compound, space group, method, remark, theoretical bandgap energy [eV], experimental value
AlSY2, No. 63, TASK, -, 0.0, -
Ag2P2Si, No. 122, an optimally tuned hybrid with spin-orbit coupling, -, 0.7, -
holmium orthoferrite (HoFeO3), -, HSE06, 4f levels left out, 3.6, "optical gap = 2.07 eV (taking the gap as direct, at room temperature, from a Tauc plot of absorbance, on a polycrystal)"
Li3BN2 (lithium nitridoborate), No. 136, r2SCAN, -, 4.0, -
SiSe (silicon monoselenide), No. 141, HSE06, -, 1.7, -
Ca2Pd3Al, R-3m, PBEsol, -, 0.0, -
mitrofanovite Pt3Te4, -, rev-vdW-DF2, -, 0.0, "band gap = 0 eV (trigonal layered mitrofanovite, metallic, no gap)"
As7In24O56Sb, No. 5, HSE06, -, 2.5, -
I3In2Tl, No. 63, HSE06, -, 1.9, -
O4SbSc, No. 65, r²SCAN+rVV10, -, 2.3, -
KMgAs, P4/nmm, HSE06, -, 2.0, -
Y6Zn23, Fm-3m, r2SCAN, -, 0.0, -
Pb3Se2Te, No. 164, HSE06, -, 0.9, -
ordered Mg0.25Zn0.75S, No. 215, HSE06, -, 3.6, "Mg0.25Zn0.75S (alloy, P63mc): band gap = 3.95 eV (film, 300 K, optical transmission)"
HfN48W23, No. 21, HSE06, -, 0.0, -
Hf14MnO32Zr, No. 1, HSE06, -, 3.2, -
BaLaMgO6Ru, No. 82, r2SCAN, -, 1.2, -
Ba3Ir(CN)3, P63/m, HSE06, -, 1.2, -
Cs2Mg3P4Sn, No. 8, HSE06, -, 0.8, -
Mg24MnTe32Zn7, No. 215, r²SCAN+rVV10, -, 2.3, -
C27FeSi26, No. 216, HSE06, -, 0.0, -
CuLaSe2, No. 14, r2SCAN, -, 1.2, -
LuOSn, No. 129, r2SCAN, -, 0.0, -
AlNbO4 (aluminium niobate), No. 8, HSE06, -, 2.8, -
chalcopyrite AgAlS2, I-42d, HSE06, -, 3.2, "band gap = 3.13 eV (single crystal, room-temperature gap)"
V2O5 (vanadium(V) oxide), No. 12, GW (G₀W₀@r²SCAN), -, 3.1, V2O5 (Pmmn): band gap = 2.34 eV
K3Nd(PO4)2, P21/m, DD-r²SCANH, 4f levels left out, 8.9, -
TbSbTe, P4/nmm, HSE06, 4f levels left out, 0.0, -
AlLa3Te6, No. 36, HSE06, -, 1.8, -
Hg7S32SnZn24, No. 8, r²SCANh, -, 1.5, -
BiCuTe2, No. 156, HSE06, -, 1.0, -
Cu2I6Tc, No. 148, HSE06, -, 1.1, -